First-principles data

crystal & space group & functional & cell volume per atom [Å³/atom] & experiment \\
\hline
Sr2Cu3O5 & Cmmm & PBEsol & 12.9 & - \\
V2ZrCrN4 & Pmmm & r2SCAN & 10.0 & - \\
CoAl3 & P42/mnm & PBEsol & 14.9 & - \\
Ag$_2$PdSnF$_8$ & #2 & r2SCAN & 15.1 & - \\
Fe$_3$As & #194 & r2SCAN & 12.7 & - \\
Ca$_4$MgS$_5$ & #71 & optB88-vdW & 22.2 & - \\
TaW$_3$Nb & #42 & PET-MAD-S 1.6 (machine-learned potential) & 16.7 & - \\
Ir$_4$Ni & #87 & PET-OMat-S (machine-learned potential) & 13.9 & - \\
Y$_6$C$_3$BrCl$_5$ & #8 & rev-vdW-DF2 & 21.9 & - \\
Mg2ZrTiO6 & P21/c & HSE06 & 10.6 & - \\
ordered Sn$_{0.5}$Si$_{2.5}$C & #111 & PBEsol & 15.5 & - \\
Ca3Hf2TiIr3Ga3 & Imm2 & r2SCAN & 17.3 & - \\
Fe$_4$Pt$_5$Ni & #123 & r2SCAN & 13.8 & - \\
CsTlK$_2$S$_2$ & #31 & optB88-vdW & 32.5 & - \\
Ti2TaMo3 & P4mm & PET-OMAD-S (machine-learned potential) & 15.8 & - \\
ZnSnSCl$_2$ & #63 & rev-vdW-DF2 & 22.4 & - \\
ordered Ta$_{0.75}$Nb$_{0.25}$B & #221 & PBEsol & 11.9 & - \\
Ba4Zn3CdO4S4 & Cm & SevenNet-0+D3(BJ) (machine-learned potential) & 22.2 & - \\
Ti$_4$Ru & #166 & PBEsol & 15.5 & - \\
tetragonal HfO$_2$ & - & r2SCAN & 10.9 & HfO2 (P21/c): volume = 11.53 Å³/atom (diffraction) \\
Rb2PdH4 & I4/mmm & SCAN & 20.9 & Rb2PdH4 (P42/mnm): volume = 20.60 Å³/atom (diffraction) \\
Ba$_4$Bi$_2$S & #139 & LDA & 41.8 & - \\
MgCdZn2Te4 & Cm & PET-OMat-S+D3(BJ) (machine-learned potential) & 31.0 & - \\
AlInSe2 & Cm & vdW-DF2 & 30.5 & - \\
CsLaTeS & #1 & HSE06 & 38.3 & - \\
Nb$_3$Ru$_3$GeSi$_2$ & #189 & PET-MAD-S 1.6 (machine-learned potential) & 15.0 & - \\
NbCuAl & #107 & r2SCAN & 14.7 & - \\
ordered Al$_2$SiSe$_{0.5}$S$_{0.5}$ & #82 & LDA & 22.0 & - \\
CuPd$_5$In$_2$SnSb & #6 & r2SCAN & 18.7 & - \\
Y5Sc4Rh4 & I4/m & r2SCAN & 22.8 & - \\
WRh$_8$ & #139 & PET-OMAD-S (machine-learned potential) & 13.7 & - \\
FePtAu$_4$ & #12 & r2SCAN & 16.5 & - \\